{"formula": "NiPtGeSi", "sg": "Pmn21", "xc": "GGA-PBE", "atomic volume [Å3/atom]": 14.7}
{"formula": "ordered In0.5Al0.5P0.5Sb0.5", "sg": "P3m1", "case": "+2% biaxial strain in the (10-10) plane", "xc": "r²SCAN", "near-Fermi-level density of states (DOS, window half-width ≈ 0.2 eV) [states/eV per atom]": 0.050}
{"formula": "Yb2SO", "sg": "P4/mmm", "case": "+1% biaxial strain in the (001) plane", "xc": "MACE-MPA-0+D3(BJ) (machine-learned potential)", "atomic volume [Å3/atom]": 17.7}
{"formula": "ordered MoSe0.25Te1.75", "sg": "Pm", "xc": "LDA", "hole eff. mass (directional harmonic avg.) [m₀]": 1.798}
{"formula": "rocksalt silver chloride", "case": "-1.6% uniaxial strain along [001]", "xc": "GFN1-xTB (tight binding)", "energy relative to the unstrained structure [meV atom⁻¹]": 1.449, "tension-positive uniaxial stress [GPa]": -1.364}
{"formula": "SnHg2NiLi4", "sg": "R3m", "xc": "r²SCAN", "near-Fermi-level density of states (DOS, window half-width ≈ 0.2 eV) [states/eV per atom]": 0.321}
{"formula": "GaCuAsCl", "sg": "I212121", "xc": "GGA-PBE", "lowest zone-center optical phonon frequency (negative if imaginary) [cm^-1]": -38.34}
{"formula": "wurtzite zinc sulfide", "sg": "P63mc", "xc": "GGA-PBEsol", "atomic volume [Å3/atom]": 19.3, "experiment": "volume = 19.81 Å³/atom (diffraction)"}
{"formula": "L11 CuNi", "sg": "R-3m", "xc": "GGA-PBE", "lowest zone-center optical phonon frequency (negative if imaginary) [cm^-1]": 125.4}
{"formula": "ZrN", "sg": "P63/mmc", "case": "-0.5% uniaxial strain along [0001]", "xc": "SevenNet-l3i5 (machine-learned potential)", "atomic volume [Å3/atom]": 12.3, "experiment": "unstrained ZrN (Fm-3m): volume = 11.99 Å³/atom (diffraction)"}
{"formula": "NaMoSO", "sg": "R3m", "xc": "GGA-PBEsol", "E_f [eV/atom]": -1.19}
{"formula": "MnCo3Fe4", "sg": "P4/mmm", "xc": "LDA", "magnetic moment [μ_B/atom]": 1.95}
{"formula": "TaTiPb2O6", "sg": "P4/mmm", "xc": "SevenNet-0 (machine-learned potential)", "K_0 [GPa]": 164}
{"formula": "hexagonal MnNiGe", "sg": "P63/mmc", "case": "-1% biaxial strain in the (0001) plane", "xc": "LDA", "magnetic moment [μ_B/atom]": 0.86}
{"formula": "Si6GeC5", "sg": "P31m", "case": "+1.5% uniaxial strain along [11-20]", "xc": "r²SCAN", "electron effective mass [m₀]": 0.32}
{"formula": "antimony tetroxide (SbO2)", "sg": "P42/mnm", "xc": "MACE-MPA-0 (machine-learned potential)", "atomic volume [Å3/atom]": 13.9, "experiment": "SbO2 (Pna21): volume = 12.81 Å³/atom (diffraction)"}